DFT results

[r2SCAN+D3(BJ)] C8H5ClN4 (P-1, No. 2): conduction-band effective mass = 2.18 m0
[HSE] BiSnIn (Pnma, No. 62): mean density of states in a window of roughly ±0.4 eV centred on EF = 0.471 states/eV per atom
[r²SCAN] RuNiAu5Al (Pmm2), on the lattice of RuNiCu5Al: reflectance R at λ = 589 nm = 60.97 %, refractive index at 589 nm = 2.766, optical constant k at λ = 589 nm = 3.763, refractive index at 193 nm = 1.777, optical constant k at λ = 193 nm = 1.545
[SevenNet-l3i5 (machine-learned potential)] Zn2Au2LaCd (C2/m, No. 12), with the lattice vectors of MgLaAu2Zn2: bulk elastic modulus = 77 GPa
[MACE-MPA-0 (machine-learned potential)] ordered TiFeCoAl0.5Ga0.5 (P-4m2, No. 115), with the lattice vectors of Ti2Fe2Ir2AlGa: C44 = 95.20 GPa, νH = 0.208, longitudinal wave speed cL in a polycrystal = 5.561 km/s, shear sound speed (polycrystalline) = 3.376 km/s, Debye temperature derived from elastic moduli = 465.9 K
[r²SCAN] NbAs2 (niobium diarsenide) (C2/m, No. 12), starting from the C2 structure: density ρ = 7.387 g/cm³, average distance from each atom to its closest neighbor = 2.609 angstrom, unit cell dimension a = 9.371 angstrom, b-axis length = 3.415 angstrom, unit-cell edge length c = 7.836 angstrom, β angle of the conventional unit cell = 119.5 °; vs experimental value: density = 7.41 g/cm³ (monoclinic), a = 9.354, b = 3.381, c = 7.799 Å (on the paper's own axes)
[GGA-PBEsol] Cu3Ni12Co (P4/mmm, No. 123): mean density of states in a window of roughly ±0.4 eV centred on EF = 1.386 states/eV per atom, degree of spin polarisation around EF = -52.64 %, isotropic shear modulus μ (Hill approximation) = 96.22 GPa, aggregate Young's modulus Y (VRH) = 251.7 GPa, C11 = 291.8 GPa, C12 = 182.8 GPa
[r²SCAN] SnPdCuAu (Ama2, No. 40): unit cell dimension a = 4.596 angstrom, b-axis length = 9.936 angstrom, unit-cell edge length c = 5.749 angstrom, density ρ = 12.29 g/cm³, average distance from each atom to its closest neighbor = 2.694 angstrom
[GGA-PBEsol] ordered Zn0.2Hg0.8S0.4Se0.6 (I-4m2, No. 119): heat of formation = -0.29 eV atom⁻¹
[GGA-PBEsol] KCoBr3 (P63/mmc), spins ferromagnetic: calculated bandgap = 0.00 eV
[LAK] SrYFe2O5 (P4/mmm): calculated bandgap = 0.00 eV
[rev-vdW-DF2] SnPSe (Pnna, No. 52), -1% (001) biaxial strain (remark: doubtful): hole effective mass (harmonic mean over directions) = 0.478 m0
[GGA-PBEsol] Zn3Ni4Fe (P4/mmm, No. 123), -1% (001) biaxial strain: E_strain = 0.952 meV per atom, half-trace of the in-plane stress tensor (compression negative) = -1.405 GPa
[HSE] BaSrCa2Bi2O (I4mm): calculated smallest direct gap = 1.210 eV
[LDA (VWN)] CuZrF6 (P21/c): net magnetization = 0.00 μB/atom
[GGA-PBEsol] Cu2SiSe3 (Cm, No. 8), Cm site ordering: average volume per atom = 20.6 Å3/atom